Calculated properties

Within r²SCAN0, Na2LaBiTeS3 (Pm) (+1% uniaxial strain along [001], other dimensions held) is found to have a calculated band gap of 3.25 eV.

ordered BiSbS1.5Te1.5 (R-3m) was studied in DFT (LDA), where its bulk modulus equals 47 GPa.

Within DFT-PBEsol, F7 In1 Lu1 Y1 (Amm2) is found to have a volume of 16.6 Å³ per atom.

Within DFT-r2SCAN, Nb1 Zr1 (Imma) is found to have a volume of 20.2 Å³ per atom.

Within r²SCAN+SOC, C2 Nb1 Ti1 (Pmmn) is found to have a density of states within about 0.2 eV of the Fermi level of 0.298 states/eV per atom.

Ac1 Rb1 Se2 (P6_3/mmc) (at the lattice parameters of RbAcTe2) was studied in DD-r²SCANH, where its calculated band gap equals 3.91 eV.

Within vdW-DF3-opt2, Mg1 Sc2 Zr1 (P4/mmm) is found to have a lowest optical phonon at the zone centre (negative if imaginary) of 138.5 cm⁻¹.

Within DFT-HSE06, Ga1 K1 S3 (Cmc2_1) is found to have a calculated band gap of 1.73 eV.

plumbic oxide (PbO2) (C2/m) (+1% strain applied along the [010] axis) was studied in PET-OMat-S (machine-learned potential) (remark: without LO-TO splitting), where its top optical phonon equals 575 cm⁻¹. Experiment gives unstrained PbO2 (P42/mnm) a highest zone-centre phonon of 653 cm⁻¹ (Raman).

ZnMn3Te4 (R3m) was studied in SevenNet-0 (machine-learned potential) (remark: not the ground state), where its energy of formation equals -0.20 eV per atom.

Within r²SCAN+D3(BJ)-ATM, La1 Rb2 S4 Sc1 (P2/m) is found to have a lowest optical phonon at the zone centre (negative if imaginary) of 60.83 cm⁻¹, a mean electronic relative permittivity of 4.742 and a long-wavelength refractive index (mean over directions) of 2.178.

Within DFT-HSE06, C2 Co4 Cu1 Fe1 Sc2 (I4/mmm) (under 8 GPa) is found to have a calculated band gap of 0.00 eV.

B1 magnesium monosulfide was studied in r²SCAN+rVV10, where its calculated band gap equals 3.44 eV.

Within DFT-r2SCAN, C1 Ge2 Si2 Zr1 (Imm2) (under biaxial strain of -3% in the (100) plane) (remark: without LO-TO splitting) is found to have a top optical phonon of 704 cm⁻¹.

Al2 La1 Si1 Zn1 (I4mm) was studied in DFT-PBEsol, where its density of states within about 0.2 eV of the Fermi level equals 0.493 states/eV per atom, its shear modulus (Hill average) equals 43.23 GPa, its Young's modulus (Hill average) equals 111.2 GPa, its elastic constant C11 equals 123.0 GPa, its elastic constant C12 equals 64.66 GPa and its elastic constant C13 equals 69.81 GPa.

Within r²SCAN+rVV10, ordered Ga0.5Al0.5As0.75Sb0.25 (C2) is found to have a mean electron mass of 0.13 electron masses.

Ge6 Ta2 Zr1 (C222) was studied in r²SCAN+rVV10, where its density of states within about 0.2 eV of the Fermi level equals 0.240 states/eV per atom.

Within DFT-r2SCAN, Cu8 Ni1 Pt1 (P4/m) (under biaxial strain of +0.8% in the (001) plane) (remark: without LO-TO splitting) is found to have a top optical phonon of 250 cm⁻¹.

Au1 Br3 Cl1 K1 Rb1 (Pm) was studied in N12, where its energy of formation equals -1.07 eV per atom.

Within DFT-PBEsol, Ag6 F8 Sr1 (R-3) is found to have a mean electron mass of 0.67 electron masses.

Within r²SCAN+D3(BJ), ordered GaSBr0.5I0.5 (Pmm2) is found to have a density of 4.546 g/cm³, a mean distance to the nearest neighbour of 2.496 Å, a lattice constant a of 3.623 Å, a lattice constant b of 4.981 Å, a lattice constant c of 8.305 Å and a mean distance from the Ga site to its 6 nearest neighbours of 2.525 Å.

Within DFT-PBEsol, V4InGaC2 (P-6m2) is found to have an elastic constant C33 of 307.7 GPa, an elastic constant C44 of 132.9 GPa, a Poisson's ratio (Hill average) of 0.219, a longitudinal speed of sound in a polycrystal of 7.041 km/s, a transverse speed of sound in a polycrystal of 4.223 km/s and an elastic Debye temperature of 602.8 K.

Ga1 Ge1 Na1 S3 Se1 (P1) was studied in DFT-r2SCAN, where its lowest optical phonon at the zone centre (negative if imaginary) equals 68.57 cm⁻¹, its mean electronic relative permittivity equals 4.726 and its long-wavelength refractive index (mean over directions) equals 2.174.

Ti2SiGe (Cmmm) was studied in WC, where its density of states within about 0.2 eV of the Fermi level equals 0.623 states/eV per atom.